Computed values

Crystal & Symmetry & System & Functional & Remark & Result & experiment \\
\hline
monoclinic Ag$_2$Zn$_3$F$_8$ & C2/m & Ag vacancy & r²SCAN with HSE06 band edges & further charges may be stable; Its formation energy is below zero at every Fermi level, so either the crystal takes up this defect in bulk, or a competing phase that would limit it isn't listed & zero phonon line (electron capture at charge 0) 1.63 eV; relaxation energy (electron capture at charge 0) 1.43 eV; mean phonon energy (electron capture at charge 0) 43 meV; lower bound on the Huang Rhys factor (electron capture at charge 0) 32.9; classical barrier to nonradiative capture (electron capture at charge 0) 0.01 eV & - \\
SrMgGe & Pnma & interstitial H & HSE06 & - & transition level above valence band (0/-1) 0.00 eV; transition level below conduction band (0/-1) 0.39 eV & - \\
monoclinic AsSe$_2$ & C2/m & (310)-oriented surface, top layer Se, then Se and As & r²SCAN+rVV10 & - & surface energy 0.24 J/m2 & - \\
tetragonal ZrSiO$_4$ & I4$_1$/amd & O vacancy, in the growth that favours it most & r²SCAN with HSE06 band edges & further charges may be stable & formation energy with Fermi level in mid gap 1.39 eV & - \\
cubic FeRh$_2$S$_4$ & Fd$\bar{3}$m & (111)-oriented surface, top layer Fe, then 3 S, from the bulk band edges & HSE06 & - & electron affinity 5.70 eV & - \\
beta-SnB$_4$O$_7$ & - & substitutional N impurity at the O site, site 4b at 0.22 0.87 0.27 & r²SCAN with HSE06 band edges & further charges may be stable & transition level above valence band (0/-1) 1.13 eV; transition level below conduction band (0/-1) 3.66 eV & - \\
triclinic K$_3$AlP$_2$ & P$\bar{1}$ & native P interstitial & r²SCAN+rVV10 with HSE06 band edges & further charges may be stable & unpaired electrons (charge 0) 1; unpaired electrons (charge -1) 0.00 & - \\
tetragonal Sc$_2$Rh$_5$P$_2$ & P4/mmm & (001)-oriented surface, top layer half a layer of Sc, then P & r²SCAN & - & tensile surface stress averaged over directions 1.9 N/m & - \\
plattnerite (PbO$_2$) & - & - & r²SCAN & - & volume 14.1 Å³/atom & volume = 13.88 Å³/atom (diffraction) \\
monoclinic AgAuO$_2$ & P2$_1$/c & substitutional N impurity at the O site & HSE06 & - & transition level above valence band (0/-1) 1.26 eV; transition level below conduction band (0/-1) 0.56 eV & - \\
clinopyroxene CaMgGe$_2$O$_6$ & - & Ca vacancy & HSE06 & further charges may be stable & transition level above valence band (+3/+2) 0.40 eV; transition level below conduction band (+3/+2) 4.78 eV; transition level above valence band (+2/+1) 0.55 eV; transition level below conduction band (+2/+1) 4.63 eV; transition level above valence band (+1/-1) 1.19 eV; transition level below conduction band (+1/-1) 3.98 eV & - \\
rhombohedral AgV(SO$_4$)$_2$ & R$\bar{3}$ & (10$\bar{1}$1)-oriented surface, top layer half a layer of VO$_2$, then O, from the bulk band edges & r²SCAN+U & - & ionization potential 7.00 eV & - \\